Simulation summary

Formula	Space group	System	measured	Theory	Remark	Result
Mn4NiZn5	Cmmm	-	-	GGA-PBE	-	magnetization M 1.07 μB/atom
Ag3SI	Pm-3m	-	-	PET-OMAD-S+D3(BJ) (machine-learned potential)	-	E_form -0.08 eV/atom
CsCNSe	Pnma	-	-	PBE+D3(BJ)	doubtful: it includes the strain energy of another functional's geometry	E_form -0.36 eV/atom
ordered Ge0.7Si0.3	R3m	-	-	GGA-PBE	-	average volume per atom 22.7 A^3/atom
willemite-II Si3N4	I-43d	-1.2% axial strain in the [111] direction	unstrained Si3N4 (phase not stated): density 3.187 g/cm³ (polycrystal, CVD, pore-free, 0.4 wt% C and 0.2 wt% O impurities)	GGA-PBE	-	a-axis length 6.471 Å; ρ_calc 3.438 g/cm3; avg. NN distance r_NN 1.748 Å; smallest first-neighbour distance of silicon 1.747 Å; d_max from Si to its first coordination shell 1.756 Å; ⟨ε_⊥⟩ 0.212 %
ordered VS1.5Se0.5	P3m1	-	-	LDA	-	density of states within about 0.4 eV of the Fermi energy 0.690 states/eV per atom; electron spin polarization in an energy window around E_F -6.71 %; highest spin moment of any atom 0.503 μB
NiCu4	C2/m	biaxially strained by +0.5% in the (100) plane	-	LDA	-	average volume per atom 10.8 A^3/atom
Y3Sc4InN8	Pm	-	-	MACE-MPA-0 (machine-learned potential)	-	average volume per atom 12.9 A^3/atom
ordered SbTe0.5Se0.5	P3m1	-	-	LDA	doubtful: the gap is so narrow that the bands may be crossed or inverted	calculated smallest direct gap 0.080 eV
AlBN2	C2/m	at 3 gigapascals	-	rev-vdW-DF2	-	calculated smallest direct gap 2.955 eV
FeCo2Si	Fm-3m	+1% biaxial strain in the (001) plane	unstrained FeCo2Si (L2_1 full Heusler, Fm-3m): ordered moment 2.6 μB (for Fe, 300 K, XMCD at L2)	LAK	-	highest spin moment of any atom 3.119 μB
AuAlPI	R3m	on the lattice of AuAlPBr	-	GGA-PBE	-	density of states within about 0.2 eV of the Fermi energy 0.371 states/eV per atom; mean Fermi velocity ⟨v_F⟩ 4.867 10⁵ m/s
SrCu2Ga	R-3m	-	-	PBE+D3(BJ)	-	density of states within about 0.2 eV of the Fermi energy 0.482 states/eV per atom; mean Fermi velocity ⟨v_F⟩ 6.285 10⁵ m/s
ScB2N3	P63/mcm	-	-	HSE	-	calculated smallest direct gap 2.409 eV
BaHfNi4Al6	P6/mmm	-3% axial strain in the [1-100] direction	-	MACE-MPA-0 (machine-learned potential)	-	average volume per atom 16.0 A^3/atom
CaLaTa2O6	Fm-3m	-	-	GGA-PBE	without LO-TO splitting	maximum zone-center phonon frequency (no LO-TO splitting) 748 cm⁻¹
4H-SiC	-	P63mc starting geometry	-	GGA-PBE	-	total-energy difference E − E_P3m1 -0.26 meV per atom
FePt2Ni	P4/mmm	+2% axial strain in the [001] direction	-	GGA-PBEsol	doubtful	density of states within about 0.2 eV of the Fermi energy 0.877 states/eV per atom
NbSnTe4	-	atomically thin sheet	-	r²SCAN	-	density of states within about 0.2 eV of the Fermi energy 0.277 states/eV per atom
full-Heusler MnCo2Si	-	at 7.5 gigapascals	MnCo2Si (L21, Fm-3m) at ambient pressure: ordered moment 3.6 μB (for Mn)	WC	-	density of states within about 0.2 eV of the Fermi energy 0.296 states/eV per atom; mean Fermi velocity ⟨v_F⟩ 5.216 10⁵ m/s; electron spin polarization in an energy window around E_F 96.02 %; highest spin moment of any atom 2.832 μB
Y2PCl3	P4/mmm	biaxially strained by -1.5% in the (100) plane	-	PET-MAD-S 1.6 (machine-learned potential)	-	E(ε) − E(0) 6.624 meV per atom; average in-plane stress (tensile positive) -2.715 GPa
wurtzite ZnSe	-	-	volume 22.39 Å³/atom (diffraction)	LAK	-	average volume per atom 23.8 A^3/atom
CdMnS2	Cm	-1.2% axial strain in the [100] direction	-	LDA	-	electron effective mass m* 0.24 m₀
SbNbCl8	C2/m	at 2 GPa	-	PBE+D3(BJ)	-	density of states within about 0.2 eV of the Fermi energy 0.300 states/eV per atom